Q: What does DFT-HSE06 give for SnPt₂ZnSr [I-4m2, tetragonal] (remark: doubtful: it includes the strain energy of another functional's geometry)?
A: The formation energy is -0.8 eV/atom.

Q: What does DFT-r2SCAN give for Al₄TiAg₃ [P4/mmm, tetragonal]?
A: The volume is 16 Å³/atom.

Task: estimate the DFT-HSE06 result for Ga₃InAg₄Sb₄ [Pm, monoclinic].
Answer: volume 22 Å³/atom

Measurements on unstrained Mo2ZrO8 (C2/c) find a volume of 13.00 Å³/atom (diffraction).
Task: estimate the PET-MAD-S 1.6 (machine-learned potential) result for beta-Mo₂ZrO₈ (+1% uniaxial strain along [100]).
Answer: volume 13 Å³/atom

Task: estimate the r2SCAN+D4 result for TeSe3O8 [Ama2].
Answer: volume 15 Å³/atom

Q: What does vdW-DF2 give for ZrHf₂Se₆ [Cm, monoclinic] (remark: doubtful: it includes the strain energy of another functional's geometry)?
A: The formation energy is -1.3 eV/atom.

Q: What does DFT-r2SCAN give for GaAgV [P4/nmm, tetragonal]?
A: The resistivity from phonons at 300 K (in the basal plane) is 13.58 μΩ cm, the resistivity from phonons at 300 K (along c) is 146.4 μΩ cm, the electron-phonon coupling constant λ is 0.357 and the electrons' mean free path at 300 K is 7.982 nm.

Q: What does rev-vdW-DF2 give for Rb4AuICl2 [P2/m]?
A: The hole mass (harmonic mean over directions) is 1.906 m_e.

Task: estimate the SevenNet-l3i5 (machine-learned potential) result for La2Co4Si3Ge [Amm2].
Answer: transverse speed of sound in a polycrystal 2.624 km/s and elastic Debye temperature 344.4 K

Task: estimate the DFT-r2SCAN result for Pd2InAl [P4/mmm].
Answer: resistivity from phonons at 300 K (in the basal plane) 8.266 μΩ cm, resistivity from phonons at 300 K (along c) 9.303 μΩ cm, electron-phonon coupling constant λ 0.389 and electrons' mean free path at 300 K 12.52 nm

Q: What does PET-OMat-S (machine-learned potential) give for SnSi₃ [Pmma, orthorhombic] (-2% uniaxial strain along [001])?
A: The volume is 24 Å³/atom.

Q: What does DFT-PBEsol give for In₂CuAgAu₂ [C2, monoclinic]?
A: The density of states within about 0.2 eV of the Fermi level is 0.253 states/eV per atom, the Drude plasma energy (mean over directions) is 6.314 eV and the resistivity times mean free path, ρλ (mean over directions) is 13.46 10⁻¹⁶ Ω m².

Task: estimate the HISS result for AlFe₂Zr₂ [C2/m, monoclinic].
Answer: computed band gap 0.0 eV

Q: What does HISS give for TiVCN [R3m, rhombohedral] (at 2.5 GPa)?
A: The lowest optical phonon at the zone centre (negative if imaginary) is 204.2 cm⁻¹.

Q: What does DFT-r2SCAN give for β-SrCN2 [R-3m] (remark: doubtful: two programs disagree under PBEsol)?
A: The thermal expansion coefficient along the c axis at 300 K is -2.663 10⁻⁶/K.

Q: What does optB86b-vdW give for Po₃Se₄S₂ [P1, triclinic]?
A: The hole mass (harmonic mean over directions) is 0.235 m_e.

Task: estimate the DFT-HSE06 result for AlIr₂Ti [Fm-3m, cubic] (on the lattice of TiCo2Al).
Answer: density of states within about 0.2 eV of the Fermi level 0.694 states/eV per atom and mean Fermi velocity 3.945 10⁵ m/s

Q: What does DFT-HSE06 give for Rb₄H₄TeS₃ [Cm, monoclinic]?
A: The computed band gap is 2.1 eV.

Q: What does r2SCAN+rVV10 give for TiCoAgCu [P4mm] (at 8 GPa)?
A: The volume is 13 Å³/atom.

Task: estimate the PET-OMAD-S (machine-learned potential) result for GaMg₂AgO₄ [I-42m, tetragonal] (+2.25% shear strain between [001] and [100]) (remark: without LO-TO splitting).
Answer: highest zone-center phonon frequency 624 cm-1

Q: What does GW (G0W0 from r2SCAN) give for Zn₂Mg₃O₅ [R-3m, rhombohedral] (at 6 GPa)?
A: The computed band gap is 5.6 eV.

Q: What does HISS+SOC give for SrCaMg2 [C2/m]?
A: The computed band gap is 0.0 eV.

Q: What does r2SCAN+D4 give for KAgCdSeS [P-1]?
A: The hole mass (harmonic mean over directions) is 0.953 m_e.

Q: What does DFT-PBEsol give for Ta4NbMo2 [Cmmm]?
A: The computed band gap is 0.0 eV.